crystal  space group  method  calculated energy gap [eV]  observed
orthorhombic MgZn2O3  #44  vdW-DF2  1.59  MgZn2O3 (alloy, P63mc): band gap = 3.99 eV (film, optical transmission)